First-principles data

r2SCAN gives Cr₂Ta₅WN₈ (C2/m) (remark: doubtful: the run may have ended in a false, metastable or unconverged electronic or spin state) a total magnetic moment per atom of 0.0 μB per atom.
r2SCAN gives Ge₂SbGaTe₅ (P3m1) (P3m1 ordering, 10% unlike pairs) a calculated band gap Eg of 0.0 eV.
PBE predicts that Pt₂LaB (P6₂22) ((0001) plane strained biaxially by +1.5%) has an atomic volume of 18 A^3/atom. As measured, unstrained Pt2LaB (P6222) has a volume of 17.38 Å³/atom (diffraction).
revPBE predicts that 3C-SiC (F-43m) has a calculated lowest direct band-gap energy E_dir of 4.558 eV. Experimentally, SiC (F-43m) has a smallest direct gap of 6.0 eV (3C, 298 K).
PET-OMAD-S (machine-learned potential) gives HP3-SiS₂ (remark: without LO-TO splitting) an ω_max(Γ) of 538 1/cm. In the lab, SiS2 (bulk chain structure of edge-sharing tetrahedra, Ibam) shows a highest zone-centre phonon of 630 cm⁻¹ (Raman).
MACE-MPA-0 (machine-learned potential) predicts that Cu₅Pt (P2/m) (remark: without LO-TO splitting) has an ω_max(Γ) of 237 1/cm.
PBEsol gives dhcp Pd a lowest zone-center optical phonon frequency (negative if imaginary) of 54.43 1/cm.
PBE gives HfTiMg₂O₆ (R3) an atomic volume of 11 A^3/atom.